DFT results

Task: estimate the SevenNet-l3i5 (machine-learned potential) result for Lu3InGaN5 (R3m).
Answer: volume per atom 13 A^3/atom

Task: estimate the DFT (LDA) result for Hg2PCl (R3m).
Answer: volume per atom 26 A^3/atom

Task: estimate the DFT-PBE result for MnCo7 (Cmm2) (+1% uniaxial strain along [100]).
Answer: volume per atom 11 A^3/atom

Q: What does DFT-PBEsol give for Nb3N2O3 (Cmc21)?
A: The volume per atom is 13 A^3/atom.

Task: estimate the PBE+D3(BJ) result for ReWS2Se2 (P3m1) (at 6 GPa).
Answer: volume per atom 17 A^3/atom

In the lab, unstrained SiO2 (C2221) shows a volume of 15.08 Å³/atom (diffraction).
Task: estimate the PET-OMat-S (machine-learned potential) result for orthorhombic tridymite (SiO2) (C222_1) (+2% uniaxial strain along [010]).
Answer: volume per atom 16 A^3/atom

Q: What does DFT-r2SCAN give for PbNbO3 (Pm-3m)?
A: The volume per atom is 13 A^3/atom.

Q: What does GFN1-xTB (tight binding) give for Ga7As6Sb (I-4m2) (+0.8% biaxial strain in the (001) plane)?
A: The volume per atom is 25 A^3/atom.

In the lab, K2MnS2 (Ibam) shows a volume of 27.06 Å³/atom (diffraction).
Task: estimate the DFT-r2SCAN result for K2MnS2 (Ibam) (remark: not the ground state).
Answer: volume per atom 27 A^3/atom

Task: estimate the PET-OMAD-S (machine-learned potential) result for GeSi5 (P3m1) (+1% uniaxial strain along [0001]).
Answer: volume per atom 21 A^3/atom

Experiment gives GaN (P63mc) a volume of 11.52 Å³/atom (diffraction).
Q: What does DFT-r2SCAN give for GaN?
A: The volume per atom is 11 A^3/atom.

Task: estimate the DFT-PBE result for Mg8S7Se (P3m1) (+0.5% uniaxial strain along [1-100]).
Answer: volume per atom 24 A^3/atom